Computed values

We ran PET-OMAD-S (machine-learned potential) on Al₂N₃Y (Immm, #71) (remark: without LO-TO splitting) and found that its highest optical phonon frequency at Γ is 653 1/cm.
We ran MS2 on Al₄IrPt₃ (Pm, #6) and found that its density of electronic states g(E) within roughly 0.2 eV on either side of the Fermi level is 0.328 states/eV per atom.
When a free-standing 2D crystal of platinum ditelluride is calculated with DFT (PBEsol), the ionisation energy is 4.8 eV.
When CdZnO2 (P3m1) (at 5 GPa) is calculated with DFT (PBEsol), the dilatation ΔV/V is -3.893 %.
We ran rev-vdW-DF2 on copper dichloride (Pnnm, #58) (-1% (010) biaxial strain) and found that its net magnetic moment μ is 0.3 μB per atom.
We ran DFT-LDA on ordered Mg₀.₅Zn₀.₅O (P4/mmm, #123) (under uniaxial strain of -1% in the [100] direction) and found that its average electron effective mass is 0.26 m_0.
When CdPdO2 (P4/mmm) is calculated with r2SCAN meta-GGA, the density of electronic states g(E) within roughly 0.2 eV on either side of the Fermi level is 0.349 states/eV per atom and the avg. Fermi velocity v_F is 3.435 10⁵ m/s.
When SiGe (Imm2) is calculated with DFT-LDA, the Hill-averaged shear modulus G_H is 61.46 GPa and the Hill Young's modulus E_H is 148.8 GPa.
When NbS₄V (Cmmm, #65) is calculated with DFT (PBEsol), the density ρ is 4.129 g/cm^3, the average nearest-neighbour interatomic distance is 2.331 Å, the lattice parameter a is 8.219 Å, the cell length b is 8.281 Å, the c-axis lattice parameter is 3.215 Å and the mean distance between the sulfur site and the 3 closest atoms is 2.369 Å.
When ordered FeSe₀.₂₅Te₀.₇₅ (P4mm, #99) is calculated with optB88-vdW, the density of electronic states g(E) within roughly 0.2 eV on either side of the Fermi level is 0.711 states/eV per atom, the DOS spin polarization near E_F is 16.06 % and the max. atomic spin moment m_s is 2.085 Bohr magnetons.
We ran DFT (PBEsol) on Nb2VN3 (P-6m2) (+3.6% biaxial strain in the (0001) plane) and found that its density of electronic states g(E) within roughly 0.4 eV on either side of the Fermi level is 0.265 states/eV per atom, its E(ε) − E(0) is 56.13 meV/atom and its avg. in-plane stress (+ = tension) is 23.82 GPa.
When Ag₂CuSn (I4̄m2, #119) is calculated with MACE-MPA-0 (machine-learned potential), the frequency of the lowest Γ-point optical mode (negative values denote imaginary frequencies) is 78.26 1/cm.
We ran DFT (PBEsol) on CoMnPt₆ (R3̄m, #166) and found that its E_form is 0.0 eV/atom.
We ran DFT (PBEsol) on ordered Ga₁.₅Al₀.₅O₃ (Cm, #8) (under uniaxial strain of +1% in the [010] direction) and found that its largest Al–ligand distance in the first coordination shell is 2.034 Å and its mean strain normal to the load axis is -0.253 %.
We ran DFT-LDA on F₈InK₄Li (C2/m, #12) (remark: doubtful: it includes the strain energy of another functional's geometry) and found that its E_form is -2.9 eV/atom.
When monoclinic hafnium(IV) oxide is calculated with vdW-DF-cx, the average electron effective mass is 1.31 m_0.
We ran DFT (PBEsol) on double perovskite Ca₂FeMoO₆ (-3% (010) biaxial strain) (remark: doubtful) and found that its computed minimum direct band gap is 0.209 eV.
We ran DFT (PBEsol) on ordered SnSe₀.₂₅S₀.₇₅ (Pm3̄m, #221) and found that its mean atomic volume is 24 Å3/atom.
We ran r2SCAN meta-GGA on TiW3CN3 (P3m1) and found that its computed energy gap is 0.0 eV.
When L12 Ag₃In is calculated with r2SCAN meta-GGA, the E_form is 0.0 eV/atom.
We ran DFT (PBEsol) on zinc-blende ZnS (F4̄3m, #216) (shear strain of +2.25% between the [001] and [110] directions) and found that its average nearest-neighbour interatomic distance is 2.314 Å, its minimum first-shell coordination distance d_min of S is 2.314 Å and its largest S–ligand distance in the first coordination shell is 2.327 Å.
We ran Stillinger-Weber (force field) on ordered Zn₀.₂₅Hg₀.₇₅Te (Cm, #8) and found that its frequency of the lowest Γ-point optical mode (negative values denote imaginary frequencies) is 40.10 1/cm.
When 4H-elemental silicon is calculated with DFT (PBEsol), the mean atomic volume is 20 Å3/atom. Experiment gives Si (Fd-3m) a volume of 20.02 Å³/atom (300 K, diffraction).
When NbMoO4 (C2/m) (+2.4% biaxial strain in the (010) plane, other dimensions held) is calculated with r2SCAN meta-GGA, the density of electronic states g(E) within roughly 0.4 eV on either side of the Fermi level is 0.258 states/eV per atom, the E(ε) − E(0) is 0.041 meV/atom and the avg. in-plane stress (+ = tension) is 3.060 GPa.